DFT results

formula, symmetry, case, functional, volume [Å^3/atom], lab value
Cd1 Hg2 S3, #36, -, Stillinger-Weber (force field), 25.0, -
Bi1 P4 S4 Sb3, #1, -, MACE-MPA-0+D3(BJ) (machine-learned potential), 24.2, -
Hf1 Mg1 O4 Zn1, #74, -, PBEsol, 11.6, -
4H-ZnS, P63mc, -, r2SCAN, 19.6, "volume 19.81 Å³/atom (4-layer polytype, diffraction)"
Mg2 Se1 Te1, #122, pressurized to 4.5 GPa, revTPSS, 27.4, -
Mo1 Nb6 Sn1, #200, -, PET-MAD-S 1.6 (machine-learned potential), 18.4, -
O8 Zn2 Zr3, #12, -, r2SCAN, 12.8, -
Mg1 O8 P2 Sn1, #12, biaxially strained by -1% in the (100) plane, PBEsol, 11.3, -